First-principles data

- massicot (PbO), +1% (100) biaxial strain, out-of-plane dimension fixed: rVV10 calculated smallest direct gap 2.049 eV; vs expt.: unstrained PbO (P4/nmm): smallest direct gap = 2.84 eV (300 K, optical absorption)
- monoclinic HfSn3S6Se2 (C2/m, no. 12): GW (G₀W₀@r2SCAN) calculated smallest direct gap 1.337 eV
- cubic Li2MgGa (Fm-3m, no. 225): DFT-HSE06 (remark: without LO-TO splitting) maximum zone-center phonon frequency (no LO-TO splitting) 360 1/cm
- trigonal ordered Sn0.125Ge0.875 (P3m1, no. 156): AM05 (remark: doubtful: it includes the strain energy of another functional's geometry) heat of formation 0.04 eV per atom
- monoclinic Sr2CdC3N6 (C2/m, no. 12): TASK calculated bandgap energy 4.45 eV
- monoclinic La4TeSe3At4 (Cm, no. 8): r2SCAN+D3(BJ) average volume per atom 40.1 Å3/atom
- BeZnSe2 (P-4m2), +2% uniaxial strain along [001]: CHGNet 0.3.0 (machine-learned potential) elastic strain energy 0.994 meV/atom, σ (uniaxial, tension positive) 0.697 GPa
- rhombohedral AlSc2Ga2N5 (R-3m, no. 166): DFT-HSE06 calculated bandgap energy 1.92 eV
- triclinic Au2AlAsS4 (P1, no. 1): DFT-PBEsol heat of formation -0.28 eV per atom
- hexagonal ScPt2Ga (P6_3/mmc, no. 194): TM average volume per atom 16.9 Å3/atom
- tetragonal CdAgPO4 (I-4, no. 82): r2SCAN+D3(BJ) effective mass of electrons 0.42 m_e
- CuAgIn2S4 (I-4): DFT (LDA) heat of formation -0.54 eV per atom